When the sodium silver chromium oxide Na$_{3}$AgCr$_{2}$O$_{6}$ [P6$_{3}$22] is calculated with PBE+U, the a-axis length is 5.489 Å and the lattice constant c is 12.64 Å.
When AlB2-type molybdenum diboride is calculated with DFT-PBEsol, the density ρ is 7.556 g/cm^3, the mean nearest-neighbour (NN) spacing is 1.958 Å, the a-axis length is 3.017 Å, the lattice constant c is 3.278 Å and the Mo-site bond length averaged over the 12 nearest neighbours is 2.392 Å. Measurements on it find a density of 7.78 g/cm³ (hexagonal, theoretical density) and a = 3.05, c = 3.113 Å (AlB2 type, high-temperature form).
When CeMg2Si2-type Pd$_{2}$BaAs$_{2}$ is calculated with DFT-PBE, the cell volume per atom is 22.9 Å^3/atom.
We ran vdW-DF-C09 on cesium peroxide [Immm] (+1% (100) biaxial strain) and found that its cell volume per atom is 24.3 Å^3/atom. As measured, unstrained CsO (Immm) has a volume of 26.11 Å³/atom (diffraction).
We ran MACE-MPA-0+D3(BJ) (machine-learned potential) on Mo2Se3Te [Pmm2] (-0.75% biaxial strain in the (010) plane) and found that its strain energy is 1.333 meV per atom and its average in-plane stress (tensile positive) is -1.345 GPa.
When Bi7As3 [Cm] (-2% biaxial strain in the (010) plane) is calculated with DFT (LDA), the cell volume per atom is 29.1 Å^3/atom.
We ran DFT (r2SCAN) on MoSTe [R3m] and found that its density ρ is 6.361 g/cm^3, its mean nearest-neighbour (NN) spacing is 2.526 Å, its a-axis length is 3.370 Å, its lattice constant c is 20.36 Å and its Mo-site bond length averaged over the 3 nearest neighbours is 2.433 Å.
When ZnGaS2Cl [P2/m] is calculated with optB88-vdW, the cell volume per atom is 21.0 Å^3/atom.
We ran DFT (LDA) on a two-dimensional (2D) nanosheet of Ge$_{2}$PBr (uniaxial Δa/a$_{0}$ = +2.4%, with a the shortest lattice vector) and found that its calculated direct band gap is 1.032 eV.
When the tin hafnium oxide SnHfO$_{3}$ [R$\bar{3}$] (-4.5% (0001) biaxial strain) is calculated with PBE0@PBE, the calculated band gap is 3.36 eV.
We ran DFT-PBEsol on AuAg$_{3}$In intermetallic [R3m] (-1.5% (0001) biaxial strain) and found that its a-axis length is 2.926 Å, its lattice constant c is 35.61 Å, its density ρ is 11.99 g/cm^3, its mean nearest-neighbour (NN) spacing is 2.871 Å, its shortest In–neighbor distance in the first coordination shell is 2.926 Å and its d$_{max}$ from In to its first coordination shell is 2.999 Å.
We ran MACE-MPA-0 (machine-learned potential) on the strontium zirconium niobium oxide Sr$_{2}$ZrNbO$_{6}$ [P4/mmm] (remark: without LO-TO splitting) and found that its ω$_{max}$(Γ) is 653 cm-1.
We ran DFT-PBE on half-Heusler PtLuSb and found that its ΔH$_{f}$ is -1.16 eV atom⁻¹.
When manganese metal [Fm$\bar{3}$m] (under 6 GPa) is calculated with DFT-PBEsol, the cell volume per atom is 10.2 Å^3/atom. When Mn (I-43m) at ambient pressure is measured, the volume is 12.20 Å³/atom (diffraction).
We ran DFT (LDA) on wurtzite GaN [P63mc] and found that its calculated band gap is 1.98 eV. In the lab, GaN (P63mc) shows a band gap of 3.4 eV (hexagonal).
We ran PBE+U on niobium iron antimonide [F$\bar{4}$3m] and found that its incompressibility is 167 GPa.
When ZrTiMo2Si4 [Pmm2] is calculated with DFT (r2SCAN), the ΔH$_{f}$ is -0.30 eV atom⁻¹.
When Zr3Ti3In2C2 [P-4m2] is calculated with DFT (LDA), the ΔH$_{f}$ is -0.59 eV atom⁻¹.
We ran DFT-PBEsol on the rhenium manganese indium carbide Re$_{3}$Mn$_{3}$In$_{2}$C$_{2}$ [P4mm] (+0.5% (110) biaxial strain) (remark: not the ground state) and found that its a-axis length is 4.036 Å, its lattice constant c is 8.034 Å, its density ρ is 12.39 g/cm^3, its mean nearest-neighbour (NN) spacing is 2.145 Å, its shortest Mn–neighbor distance in the first coordination shell is 1.892 Å and its d$_{max}$ from Mn to its first coordination shell is 2.019 Å.
When beta-silicon nitride (ε = +4.5% along [11$\bar{2}$0], all other strain components zero) is calculated with DFT-PBE, the calculated band gap is 4.10 eV. Measurements on unstrained Si3N4 (amorphous) find a band gap of 5.0 eV (stoichiometric).
When cubic strontium titanium oxide (under 5 GPa) is calculated with rSCAN (remark: doubtful), the harmonic average of the effective mass of holes over crystal directions is 1.137 mₑ.
When SnSi$_{9}$C$_{2}$ [Cm] is calculated with DFT (LDA), the ΔH$_{f}$ is 0.23 eV atom⁻¹.
When GeSi$_{4}$C [P3m1] is calculated with DFT (r2SCAN), the ΔH$_{f}$ is 0.29 eV atom⁻¹.
We ran DFT-PBEsol on B$_{3}$ScAl$_{2}$N$_{6}$ [P31m] and found that its ΔH$_{f}$ is -0.97 eV atom⁻¹.